According to optB88-vdW, MgSnO3 (space group R3m) (-2% biaxial strain in the (0001) plane) has a strain energy of 12.22 meV per atom and an average in-plane stress (σ$_{xx}$ + σ$_{yy}$)/2 (tensile > 0) of -7.273 GPa.
According to GGA-PBE, monoclinic SnGeO$_4$ (space group P2/c) has a volume of 11 A^3/atom.
At the GGA-PBEsol level, orthorhombic LaAg$_2$ (space group Imma) (ε$_{biax}$ = +2% in the (010) plane) shows a longest La–neighbour distance in the first coordination sphere of 3.519 Å and a (010) out-of-plane strain of -2.878 %.
At the PET-MAD-S 1.6 (machine-learned potential) level, orthorhombic AgLiO (space group Pmmm) (under an applied pressure of 2.5 GPa) shows a volume of 12 A^3/atom.
At the vdW-DF-cx level, rhombohedral Ag$_3$Cu$_3$Al$_2$ (space group R$\bar{3}$m) shows a calculated energy band gap of 0.0 eV.
At the GGA-PBEsol level, rhombohedral Na$_3$K$_2$F$_5$ (space group R$\bar{3}$m) shows a m$_e$* of 0.55 m₀.
According to DFT-LDA, tetragonal TiSnS$_4$ (space group I$\bar{4}$) (uniaxial strain ε = +3% along [001]) (remark: doubtful) has an ε(0) of 14.
At the MACE-MPA-0 (machine-learned potential) level, orthorhombic Ge$_2$Sn$_2$S$_2$TeSe (space group Pmm2) shows a volume of 26 A^3/atom.
According to SevenNet-0 (machine-learned potential), α-cristobalite-type CO$_2$ (under an applied pressure of 6 GPa) has a volume of 7 A^3/atom. In the lab, CO2 (Pa-3) at ambient pressure shows a volume of 14.82 Å³/atom (150 K, diffraction).
At the GGA-PBEsol level, trigonal SnZnO$_2$ (space group P3m1) (under an applied pressure of 12 GPa) shows a density of electronic states g(E) within roughly 0.2 eV on either side of the Fermi level of 0.169 states/eV per atom, a mean magnitude of the group velocity on the Fermi surface of 4.582 10⁵ m/s and an enthalpy relative to the R$\bar{3}$m phase of -5.41 meV per atom.
According to WC, rhombohedral WMo (space group R$\bar{3}$m) (under an applied pressure of 6 GPa) has a density of electronic states g(E) within roughly 0.2 eV on either side of the Fermi level of 0.754 states/eV per atom and a mean magnitude of the group velocity on the Fermi surface of 6.924 10⁵ m/s.
At the r2SCAN+D3(BJ) level, orthorhombic In$_3$AlAs$_4$ (space group Pmm2) shows a transverse wave speed c$_T$ in a polycrystalline solid of 2.500 km/s and an elastic Debye temperature θ$_D$ of 278.2 K.
According to DFT-LDA, monoclinic PbMg$_5$S$_3$Se$_3$ (space group Cm) has a calculated minimum direct band gap of 2.483 eV.
At the GGA-PBEsol level, monoclinic Pd$_2$SiGe (space group P2$_1$) (uniaxial strain ε = -1% along [010]) (remark: doubtful: it relaxed to a cell whose proportions differ from the given one's by over 8%) shows a volume of 15 A^3/atom.
According to GGA-PBE, As4O4SeTe (space group C2/m) (remark: doubtful: the gap is so narrow that the bands may be inverted) has a hole conductivity effective mass (directional harmonic mean) of 0.159 m₀.
According to GGA-PBE, HfVSiGe (space group Pmm2) has a volume of 16 A^3/atom.
According to GGA-PBEsol, InGaAl2Sb4 (space group P1) (P1 ordering, 58% unlike pairs) has a crystallographic density D$_x$ of 4.961 g/cm^3, an average nearest-neighbor distance ⟨d$_{NN}$⟩ of 2.677 Å, a lattice parameter a of 7.632 Å, a length of lattice vector b of 8.820 Å and a cell parameter along the c axis of 8.824 Å.
According to PBEsol0, monoclinic Sc$_3$Ga$_2$AlN$_6$ (space group Cm) (ε$_{biax}$ = +1.6% in the (100) plane) has a calculated energy band gap of 4.0 eV.
At the PET-OMat-S (machine-learned potential) level, monoclinic HfTiO$_4$ (space group Cm) (uniaxial strain ε = -2% along [010]) shows a volume of 13 A^3/atom.
According to GGA-PBE, monoclinic CoAl$_4$ (space group C2/m) (under an applied pressure of 10 GPa) has a volume of 13 A^3/atom.
According to GGA-PBEsol, InGa3N4 (space group P63mc) has a volume of 12 A^3/atom.
According to GFN1-xTB (tight binding), rhombohedral Ga$_2$PAs (space group R3m) (at the lattice parameters of In$_2$PAs) (remark: without LO-TO splitting) has a highest Γ-point phonon frequency of 235 cm⁻¹.
According to revPBE, cubic CaSi (space group Fm$\bar{3}$m) (remark: doubtful: it includes the strain energy of another functional's geometry) has a relative energy E$_{rel}$ (reference: Cmcm structure) of 746.3 meV per atom.
According to GGA-PBEsol, MnFeCo4Ni2 (space group P3m1) (-1% biaxial strain in the (0001) plane) has a density of electronic states g(E) within roughly 0.2 eV on either side of the Fermi level of 1.153 states/eV per atom, an electron spin polarization in an energy window around E$_F$ of -25.97 %, a largest atomic spin magnetic moment of 2.149 μB, a strain energy of 3.491 meV per atom and an average in-plane stress (σ$_{xx}$ + σ$_{yy}$)/2 (tensile > 0) of -5.467 GPa.